We ran rev-vdW-DF2 on TiW in I4/mmm and found that its density of states within about 0.2 eV of the Fermi level is 1.438 states/eV per atom.
We ran PET-OMAD-S+D3(BJ) (machine-learned potential) on Li₂TlGaS₄ in I4̄ and found that its elastic constant C44 is 25.75 GPa, its Poisson's ratio (Hill average) is 0.327, its longitudinal speed of sound in a polycrystal is 4.022 km/s, its transverse speed of sound in a polycrystal is 2.041 km/s and its elastic Debye temperature is 248.7 K.
We ran PBEsol+U on Rb₂VMnF₆ in Fm3̄m and found that its theoretical band gap is 2.28 eV.
We ran HSE06+BSE on Sr2Ta2O7 in C2/m (on the lattice of Ca2Ta2O7) and found that its binding energy of the lowest direct exciton is 1.460 eV, its energy of the lowest bright exciton is 4.918 eV and its refractive index at 589 nm with excitons is 1.931.
We ran PBEsol on YMgAl₄ in F4̄3m (remark: doubtful: two programs disagree under PBEsol) and found that its phonon-limited resistivity at 300 K is 43.9 μΩ cm.
We ran WC on YPt₅ in F4̄3m (at the lattice parameters of YAu₅) and found that its density of states within about 0.2 eV of the Fermi level is 1.038 states/eV per atom.
We ran PBEsol on CaAl₂SnO₆ in R3 and found that its static dielectric constant is 12.7.
We ran PET-MAD-S 1.6 (machine-learned potential) on ZnPb₄SSe₄ in Imm2 (remark: without LO-TO splitting) and found that its highest zone-center phonon is 196 cm⁻¹.
When Y₂PtPdP₂ in P6̄m2 is calculated with HSE06 (remark: doubtful: it includes the strain energy of another functional's geometry), the formation energy is -1.52 eV per atom.
We ran LDA on TaNi₅ in Cmmm and found that its density of states within about 0.2 eV of the Fermi level is 0.785 states/eV per atom.
When Ca₂Zn₄Al₃Ga in C222 is calculated with PBEsol, the mean distance from Ga to its 8 nearest neighbours is 2.727 Å.
When ZrNbO₄F in P222₁ is calculated with HSE06, the volume is 13.2 Å³ per atom.
When CsI in P63/mmc is calculated with PBEsol, the shear modulus (Hill average) is 1.74 GPa, the Young's modulus (Hill average) is 4.84 GPa, the energy relative to the CsCl type structure is 52.33 meV/atom and the Poisson's ratio (Hill average) is 0.393. In the lab, CsI (CsCl type, Pm-3m) shows a shear modulus of 7.3 GPa and a Poisson's ratio of 0.255 (286 K, Hill average from single-crystal constants, ultrasonic pulse). In the lab, CsI (Pm-3m) shows a Young's modulus of 18 GPa.
We ran r2SCAN on SnSi3Ge4 in P3m1 (at 0.5 GPa) and found that its density of states within about 0.2 eV of the Fermi level is 0.074 states/eV per atom.
When orthorhombic LaScO3 in Pnma (+2.4% uniaxial strain along [010]) is calculated with r2SCAN, the lattice constant a is 5.760 Å, the lattice constant b is 8.291 Å, the lattice constant c is 5.640 Å, the density is 5.718 g/cm³, the mean distance to the nearest neighbour is 2.161 Å and the shortest distance from Sc to its first shell of neighbours is 2.089 Å. As measured, LaScO3 (Pnma) has a = 5.794, b = 8.095, c = 5.678 Å (295 K, on the paper's own axes). As measured, unstrained LaScO3 (perovskite, Pnma) has a density of 5.786 g/cm³ (from unit-cell volume).
We ran PBEsol on La₂Pd₂PAsO₂ in P4mm and found that its elastic constant C33 is 108.9 GPa, its elastic constant C44 is 41.23 GPa, its Poisson's ratio (Hill average) is 0.303, its longitudinal speed of sound in a polycrystal is 4.585 km/s, its transverse speed of sound in a polycrystal is 2.437 km/s and its elastic Debye temperature is 311.1 K.
We ran r2SCAN50 on TaMnIrAl in F-43m (+1.5% uniaxial strain along [111]) and found that its theoretical band gap is 3.48 eV.
We ran r2SCAN on Eu₄MgSe₂Te₃ in R3m and found that its volume is 30.8 Å³ per atom.
When SrZnC₂O₆ in R3̄ (+1.5% (101̄0) biaxial strain) is calculated with PBEsol, the energy relative to the unstrained cell is 1.919 meV/atom and the mean in-plane stress, positive in tension is 1.768 GPa.
When Pd₄InGaAl₄ in C2/m (-1% [001] uniaxial strain) is calculated with HISS, the density of states within about 0.2 eV of the Fermi level is 0.203 states/eV per atom, the energy relative to the unstrained cell is 0.837 meV/atom and the uniaxial stress, positive in tension is -1.597 GPa.
When KNaHOCl in Pm is calculated with PBEsol, the electron effective mass is 0.44 electron masses.
We ran r2SCAN+rVV10 on TaHfS₃Se in P3m1 and found that its lowest optical phonon at the zone centre (negative if imaginary) is 24.23 cm⁻¹.
When ordered GaP₀.₆As₀.₄ in R3m is calculated with r2SCAN (remark: without LO-TO splitting), the highest zone-center phonon is 382 cm⁻¹.
We ran r2SCAN on HfNi₂Si₂ in I4/mmm (+1% [001] uniaxial strain) and found that its resistivity times mean free path, ρλ (along c) is 7.143 10⁻¹⁶ Ω m², its energy relative to the unstrained cell is 0.709 meV/atom and its uniaxial stress, positive in tension is 1.695 GPa.